Crystal	Space group	System	Method	Remark	Result	expt.
Ti2CN	R-3m, #166	biaxially strained by +1.5% in the (0001) plane	GFN1-xTB (tight binding)	-	strain energy per atom 6.272 meV atom⁻¹; avg. in-plane stress (+ = tension) 6.435 GPa	-
4H-SiC	P63mc	+0.5% biaxial strain in the (0001) plane	DFT-PBEsol	-	V/N 10.4 A^3/atom	unstrained SiC (R3m): volume 10.35 Å³/atom (diffraction)
YInN2	I41/amd, #141	-	DFT-PBE	-	lowest zone-center optical phonon frequency (negative if imaginary) 112.3 cm-1	-
In2GaAl3N6	Cm, #8	-	MACE-MPA-0 (machine-learned potential)	-	V/N 12.4 A^3/atom	-
Ni3Sn2Bi2	C2/m	-	DFT-PBEsol	-	distance from tin to the closest atom in its first coordination shell 2.631 Å; longest Sn bond length in the first coordination shell 2.788 Å	-
CaB6	Pm-3m	+2.4% biaxial strain in the (110) plane, other dimensions held	DFT-HSE06	doubtful: the step to a band edge, which was taken from another method's bands, may not hold here	computed lowest direct bandgap 0.587 eV	unstrained CaB6 (cubic hexaboride, Pm-3m): band gap 1.15 eV (single crystal, ARPES combined with RIXS and x-ray absorption)
TaTi3Si3Ge	Pmm2, #25	-	PET-MAD-S 1.6 (machine-learned potential)	-	formation enthalpy -0.44 eV per atom	-
HfWN2	P-3m1, #164	biaxially strained by -0.5% in the (10-10) plane	SevenNet-l3i5 (machine-learned potential)	-	V/N 11.2 A^3/atom	-
Ge2Sb2S5	-	sheet	DFT-r2SCAN	-	electron affinity (EA) 4.78 eV	-
Fe5Co2Ni3	P2/m, #10	+2% strain along [010], no Poisson relaxation	DFT-PBE	-	computed electronic band gap 0.00 eV	-
Li2TaNbO6	R3, #146	external pressure of 1.5 GPa	DFT-PBEsol	-	lattice parameter a 5.115 Å; c lattice constant 13.75 Å; D_calc 6.134 g/cc; average nearest-neighbor distance 1.927 Å; distance from tantalum to the closest atom in its first coordination shell 1.907 Å; longest Ta bond length in the first coordination shell 2.075 Å	-
HfZrZn6	I4mm, #107	-	PET-OMat-S (machine-learned potential)	-	lowest zone-center optical phonon frequency (negative if imaginary) 65.60 cm-1	-
CuSe	P4/nmm, #129	-	PET-OMAD-S (machine-learned potential)	doubtful: it includes the strain energy of another functional's geometry	formation enthalpy -0.09 eV per atom	CuSe (P63/mmc): formation enthalpy -39.5 kJ/mol (298 K)
TiMo3N2	Imm2, #44	-	optB88-vdW	-	average DOS within approximately ±0.2 eV of the Fermi level 0.378 states/eV per atom	-
In3PSb2	I4/mmm	-	DFT-r2SCAN	-	formation enthalpy -0.01 eV per atom	-
Cs2CuGaCl6	Fm-3m, #225	-	DFT-PBEsol	-	D_calc 4.206 g/cc; average nearest-neighbor distance 2.655 Å; lattice parameter a 9.886 Å; ⟨d⟩ from the Cu site to its 6 NNs 2.506 Å	-
ZrGeO4	P-4m2, #115	-	SevenNet-l3i5 (machine-learned potential)	without LO-TO splitting	highest-frequency Γ mode without LO–TO splitting 702 cm-1	ZrGeO4 (I41/a): highest zone-centre phonon 802 cm⁻¹ (powder, Raman spectroscopy)
TiMoS4	P-6m2, #187	-	PBE+D3(BJ)	-	lattice parameter a 3.219 Å; c lattice constant 11.85 Å; D_calc 4.248 g/cc; average nearest-neighbor distance 2.410 Å	-
LaPt5	P6/mmm, #191	-	CHGNet 0.3.0 (machine-learned potential)	-	V/N 19.2 A^3/atom	volume 18.42 Å³/atom (diffraction)
La2ScAlO6	I4/m, #87	biaxially strained by +1% in the (100) plane	DFT-PBEsol	-	computed lowest direct bandgap 3.396 eV	-
Li3Zn2Bi2	C2/m, #12	-	PET-MAD-S 1.6 (machine-learned potential)	-	V/N 20.3 A^3/atom	-
w-BN	P63mc	-	DFT-PBEsol	-	modulus of rigidity (Hill average) 389.6 GPa; Hill Young's modulus EH 875.0 GPa; single-crystal elastic constant C11 951.1 GPa; single-crystal elastic constant C12 139.9 GPa; single-crystal elastic constant C13 62.21 GPa	BN (cubic, F-43m): shear modulus 405 GPa (polycrystal, 298 K, binderless sintered, grain size 2-12 um); BN (phase not stated): Young's modulus 85.91 GPa (ceramic, 296 K, hot-pressed, parallel orientation)
Na3As-type Na3Sb	-	-	HSE06@PBE	-	computed electronic band gap 1.02 eV	band gap 1.1 eV (hexagonal, Na3As type, n-type)
Pb2HfTiO6	I4mm, #107	-	WC	doubtful	me* 0.90 m_e	-